{"formula": "tetragonal ordered BaMg2Zn0.5Cd0.5Cu", "sg": "P4mm, no. 99", "xc": "DFT (LDA)", "computed band gap [eV]": 0.00}
{"formula": "AgCrRh2", "sg": "P4/mmm", "case": "on the lattice of MgCrRh2", "xc": "r²SCAN+SOC", "net moment [μB per atom]": 0.59}
{"formula": "rhombohedral S", "sg": "R-3, no. 148", "case": "at 0.5 gigapascals", "xc": "DFT (LDA)", "remark": "doubtful", "mean electron mass [electron masses]": 0.46}
{"formula": "orthorhombic Ta3Nb2Fe", "sg": "Cmmm, no. 65", "case": "opposite spins on successive (010) layers", "xc": "DFT-r2SCAN", "density of states within about 0.4 eV of the Fermi level [states/eV per atom]": 1.010, "largest spin moment on one atom [μB]": 1.944, "energy relative to the ferromagnetic start [meV per Fe atom]": -35.99}
{"formula": "rhombohedral In5N2As3", "sg": "R3m, no. 160", "xc": "DFT-PBEsol", "energy of formation [eV per atom]": 0.08}
{"formula": "VSe2", "sg": "R3m", "xc": "PBEsol+DMFT", "largest lasting moment of a d shell in the paramagnet [μB]": 0.583, "largest instantaneous moment of a d shell [μB]": 1.920, "mass enhancement of the quasiparticles": 1.550}
{"formula": "hexagonal W4AuGeC2", "sg": "P-6m2, no. 187", "xc": "DFT-HSE06", "bulk modulus [GPa]": 262}
{"formula": "orthorhombic IrNi6Cu5", "sg": "Immm, no. 71", "xc": "DFT-PBEsol", "energy of formation [eV per atom]": 0.05}
{"formula": "trigonal NaCuFeTeSe", "sg": "P3m1, no. 156", "xc": "PET-OMat-S (machine-learned potential)", "volume [Å³ per atom]": 22.4}
{"formula": "hexagonal MnRhAs", "sg": "P-62m, no. 189", "case": "parallel spin configuration", "xc": "DFT-PBEsol", "density of states within about 0.2 eV of the Fermi level [states/eV per atom]": 0.483, "spin polarisation near the Fermi level [%]": -68.78, "largest spin moment on one atom [μB]": 3.264, "expt.": "MnRhAs (hexagonal Fe2P-type, P-62m): ordered moment 3.55 μB (for Mn, 6 K, neutron diffraction)"}
{"formula": "monoclinic BiAs2InSe2Te4", "sg": "Pm, no. 6", "xc": "r²SCAN+rVV10", "volume [Å³ per atom]": 29.3}
{"formula": "rhombohedral SnSe2", "sg": "R-3m, no. 166", "xc": "rev-vdW-DF2", "mean electron mass [electron masses]": 0.32, "expt.": "SnSe2 (P-3m1): electron mass 0.4 m_e (single crystal, effective mass, n-type, uncertainty 0.2)"}